Calculated properties

Q: What does WC give for CuAgIn in Cc?
A: The energy of formation is 0.03 eV/atom.

Task: estimate the M06-SX result for chalcopyrite MgSiP2 (under uniaxial strain of +2% in the [100] direction).
Answer: calculated smallest direct gap 1.909 eV
In experiments on unstrained MgSiP2 (chalcopyrite, I-42d), the band gap is 2.34 eV (UV-vis-NIR transmittance).

Task: estimate the PET-OMAD-S (machine-learned potential) result for Pt3Pd in I4/mmm ((001) in-plane biaxial strain of +1.5%).
Answer: volume 14.9 Å³/atom

Task: estimate the PBEsol result for B5N3PAs in Imm2.
Answer: lowest optical phonon at the zone centre (negative if imaginary) 157.7 cm⁻¹, mean lattice thermal conductivity at 300 K 88.57 W/(m K) and mean lattice thermal conductivity at 300 K with a single isotope of each element 93.08 W/(m K)